Simulation summary

We ran TPSS on substitutional Al on the Si site (site 5 of 7) in Pt5Co3GeSi7 (space group Pm) (7.14% Al) and found that its density of states within about 0.4 eV of the Fermi level is 0.243 states/eV per atom. When a sheet of Sn2Ge2Se7O is calculated with DFT (PBE) (remark: doubtful), the work function is 5.76 eV. We ran DFT (LDA) on the (110) surface of Li2AuGa (space group F-43m) (4.4 Å film) (remark: doubtful: it includes the strain energy of another functional's geometry) and found that its surface energy is 0.84 J/m². We ran PET-OMat-S (machine-learned potential) on the (110) surface of alpha-Sn (space group Fd-3m) (4.7 Å film, hydrogen-capped) and found that its surface energy relative to the bulk and H2 molecules is 0.389 J/m². When BiSbTe3 (space group C2/m) is calculated with PBE+D3(BJ), the lattice constant a is 7.498 Å, the lattice constant b is 4.326 Å, the lattice constant c is 20.21 Å, the density is 7.285 g/cm³, the mean distance to the nearest neighbour is 3.066 Å and the mean distance from Te to its 3 nearest neighbours is 3.090 Å. When PdSn4 (space group Ccce) is calculated with DFT (r2SCAN), the volume is 24.2 Å³ per atom. When it is measured, the volume is 23.55 Å³/atom (diffraction). When the (100) surface of YAl2N3 (space group P21/m) (16.7 Å film) is calculated with DFT (PBE) (remark: doubtful: it includes the strain energy of another functional's geometry), the surface energy is 2.82 J/m². We ran DFT (r2SCAN) on Sn2VTaS6TeSe (space group P3m1) and found that its magnetic moment is 0.10 μB per atom. When the (110) surface of Heusler FeCo2Ge (space group Fm-3m) (6.1 Å film) is calculated with DFT (PBE) (remark: doubtful), the density of states within about 0.2 eV of the Fermi level is 0.735 states/eV per atom and the spin polarisation near the Fermi level is -31.63 %. We ran PBE+D3(BJ) on P substituting for Se in SbSeI (space group Pnma) (1 in 8) (remark: doubtful) and found that its net spin moment of the cell is 0.284 μB and its largest spin moment on one atom is 0.033 μB. When Ga3Al9O16N2 (space group P1) (close pair) is calculated with DFT (LDA) (remark: doubtful: it includes the strain energy of another functional's geometry), the interaction energy of the pair (negative for attraction) is 0.319 eV. When KNaTiF6 (space group F-43m) is calculated with DFT (PBE), the lattice constant a is 8.415 Å. When an Al3AuLa(100) slab (space group I4mm) (8.7 Å film) is calculated with DFT (PBE), the density of states within about 0.2 eV of the Fermi level is 0.650 states/eV per atom. When cubic Sn3Y is calculated with PW91 (remark: doubtful), the density of states within about 0.2 eV of the Fermi level is 0.482 states/eV per atom. We ran vdW-DF-C09 on a 2D sheet of alpha-platinum dioxide (space group P-3m1) (1 layer) and found that its cleavage energy is 0.64 J/m². We ran r²SCAN0 on ordered SrSe0.5S0.5 (space group P4/mmm) and found that its calculated band gap is 4.23 eV. We ran DFT (PBE) on a LuLa3O6(11-20) slab (space group P3m1) (7.7 Å film) and found that its mean distance to the nearest neighbour is 2.243 Å, its distance between the film's outermost nuclei is 6.333 Å and its shortest distance between two atoms is 2.086 Å. We ran DFT (LDA) on neutral antisite Ir on the Pd sublattice (7-fold site) in NiPd2IrGe2 (space group P21/m) (24-atom cell) and found that its density of states within about 0.4 eV of the Fermi level is 0.480 states/eV per atom. When the (010) surface of W2MoCrN4 (space group Cm) (4.2 Å film) is calculated with DFT (PBE), the work function is 3.96 eV. We ran DFT (PBE) on ordered LiIn0.75Ga0.25Se2 (space group R3m) and found that its density is 4.234 g/cm³, its mean distance to the nearest neighbour is 2.491 Å, its lattice constant a is 8.367 Å, its lattice constant c is 20.84 Å, its mean distance from In to its 4 nearest neighbours is 2.666 Å and its mean distance from Ga to its 4 nearest neighbours is 2.512 Å. We ran optB86b-vdW on a 2D sheet of thallium(I) oxide (Tl2O) (space group R-3m) (2 layers) and found that its ionization energy is 4.89 eV. We ran DFT (LDA) on a 2D sheet of SnTiS2Se2 (space group Pm) (2 layers) (remark: doubtful) and found that its work function is 6.18 eV. When a 2D sheet of HgGeBr3Cl3 is calculated with DFT (PBEsol) (remark: doubtful), the ionization energy is 6.96 eV. When SnSi3CGe3 (space group P3m1) is calculated with DFT (r2SCAN), the density of states within about 0.4 eV of the Fermi level is 0.049 states/eV per atom. When Mo3NbTa4C6 (space group Pm) is calculated with PET-OMat-S (machine-learned potential), the shear modulus (Hill average) is 124.9 GPa, the Young's modulus (Hill average) is 324.8 GPa, the highest zone-centre vibration of the computed cell is 688.5 cm⁻¹ and the energy of mixing from Ta2Nb2C3 and Ta2Mo2C3 in the R3m structure is -33.38 meV/atom. We ran DFT (r2SCAN) on substitutional Ta on the vanadium site in D022 vanadium trialuminide (11.1% Ta) and found that its lattice constant a is 3.755 Å, its lattice constant c is 8.276 Å, its mean distance from the doped site to its 12 nearest neighbours is 2.776 Å and its change in volume per atom is 1.030 %. When ordered Sn0.5Si0.5C (space group P-4m2) is calculated with optB88-vdW, the bulk modulus is 159 GPa. We ran PBE0@PBE on a tetragonal silicon disulfide(110) slab (5.7 Å film) and found that its ionization energy is 7.76 eV. When a sheet of WZrSe4 is calculated with DFT (PBEsol), the density of states within about 0.4 eV of the Fermi level is 0.532 states/eV per atom and the mean in-plane Young's modulus of the sheet is 76.28 N/m. When TiV3Co3PdSi4 (space group Pm) is calculated with DFT (PBEsol), the calculated band gap is 0.00 eV. When substitutional Ga on the Ge site (site 4 of 6) in Ge6STe5 (space group P1) (1 in 12) is calculated with PET-OMat-S (machine-learned potential), the substitution energy is -0.24 eV. We ran r²SCAN+D3(BJ) on a sheet of NbW2S6 (space group Cm) (2 layers) and found that its density of states within about 0.2 eV of the Fermi level is 0.310 states/eV per atom.